DFT results

We ran PET-MAD-S 1.6 (machine-learned potential) on Cd5Se2Te3 (R-3m) and found that its volume is 26.0 Å³/atom.

When ZrN (Fm-3m) is measured, the volume is 11.99 Å³/atom (diffraction). We ran LDA on rocksalt ZrN and found that its volume is 11.6 Å³/atom.

When Hf3Nb2N5 (R-3m) (at 6 GPa) is calculated with r2SCAN, the volume is 11.0 Å³/atom.

We ran vdW-DF on Sc4In3N7 (R-3m) (R-3m order with 14% unlike pairs) and found that its volume is 12.6 Å³/atom.

In experiments on NiCl2 (R-3m) at ambient pressure, the volume is 20.31 Å³/atom (diffraction). When CdCl2-type NiCl2 (R-3m, #166) (at 1.5 GPa) is calculated with LDA, the volume is 17.3 Å³/atom.

We ran PET-MAD-S 1.6 (machine-learned potential) on HfZr2Ta2N5 (R-3m, #166) and found that its volume is 11.4 Å³/atom.

Measurements on TaSe2 (P63/mmc) find a volume of 21.58 Å³/atom (diffraction). When TaSe2 (R-3m, #166) is calculated with vdW-DF2, the volume is 25.4 Å³/atom.

In experiments on unstrained Sc2O3 (Ia-3), the volume is 11.92 Å³/atom (diffraction). When Sc2O3 (R3m, #160) (ε_[1-100] = +0.5%, uniaxial) is calculated with rigid-ion Morse (force field), the volume is 12.7 Å³/atom.

We ran MACE-MPA-0 (machine-learned potential) on BaPbHf2O6 (P4/mmm) (-4.5% biaxial strain in the (001) plane) and found that its volume is 13.8 Å³/atom.

We ran PBE on HfTi2V2N5 (R3m, #160) and found that its volume is 9.7 Å³/atom.

We ran PBEsol on HfNiGeSi (Pmn21, #31) (under biaxial strain of +2.4% in the (010) plane) and found that its volume is 15.0 Å³/atom.

Measurements on GeTe (Fm-3m) find a volume of 27.16 Å³/atom (diffraction). We ran r2SCAN+rVV10 on GeTe (P63/mmc, #194) and found that its volume is 26.9 Å³/atom.

When RuPdNi2Ge4 (Pm, #6) is calculated with SCAN, the volume is 14.2 Å³/atom.

When BaTiO2S (P4/mmm, #123) is calculated with MACE-MPA-0 (machine-learned potential), the volume is 16.4 Å³/atom.

We ran MACE-MPA-0 (machine-learned potential) on La4Se3S2O2 (Amm2, #38) (at 0.5 GPa) and found that its volume is 24.7 Å³/atom.

We ran PBE+D3(BJ) on WMoS4 (P-6m2) (at 6 GPa) and found that its volume is 16.0 Å³/atom.

We ran r2SCAN on HfZr3O8 (Pmm2, #25) (under biaxial strain of +1% in the (010) plane) and found that its volume is 11.4 Å³/atom.

When TaNb3Bi4 (Pmm2, #25) (ε_[001] = +2%, uniaxial) is calculated with PBE, the volume is 23.5 Å³/atom.

We ran PBE on InGaAl2N4 (P3m1, #156) (under biaxial strain of -2% in the (0001) plane) and found that its volume is 11.8 Å³/atom.

We ran r2SCAN on RhIrO4 (Cmmm, #65) and found that its volume is 10.6 Å³/atom.

When Pb2HfTiO6 (I4/m) is calculated with SevenNet-l3i5 (machine-learned potential), the volume is 13.3 Å³/atom.

We ran LDA on Cu2SeBr2 (Pmmm, #47) (at 2 GPa) and found that its volume is 22.7 Å³/atom.

We ran r2SCAN on Zr2MoRu3Si3 (Amm2, #38) (ε_[100] = +2%, uniaxial) and found that its volume is 15.3 Å³/atom.

We ran PBE on Al2B3N3P2 (Cm, #8) (at 5 GPa) and found that its volume is 10.0 Å³/atom.

We ran PBEsol on SnSiGe2 (P63mc, #186) (under biaxial strain of +0.8% in the (0001) plane) and found that its volume is 25.3 Å³/atom.

When WSTe (P-3m1) is calculated with LDA, the volume is 20.4 Å³/atom.

We ran r2SCAN on CuGaW2O8 (P2) (-2.4% uniaxial strain along [001]) and found that its volume is 10.6 Å³/atom.

We ran PBEsol on Ca3BN2Br3 (R32, #155) (under biaxial strain of +3% in the (0001) plane) and found that its volume is 25.0 Å³/atom.

When YInN2 (R-3m, #166) (at 1.5 GPa) is calculated with PET-MAD-S 1.6+D3(BJ) (machine-learned potential), the volume is 13.3 Å³/atom.

As measured, unstrained Cu (Fm-3m) has a volume of 11.81 Å³/atom (diffraction). When hcp Cu (under biaxial strain of -0.8% in the (0001) plane) is calculated with MEAM (force field), the volume is 11.7 Å³/atom.

When Tl2Ga2SeTe3 (Fmm2) (+1.5% uniaxial strain along [100]) is calculated with PBEsol, the volume is 28.6 Å³/atom.

We ran MEAM (force field) on CoFe3 (P4/mmm, #123) and found that its volume is 11.7 Å³/atom.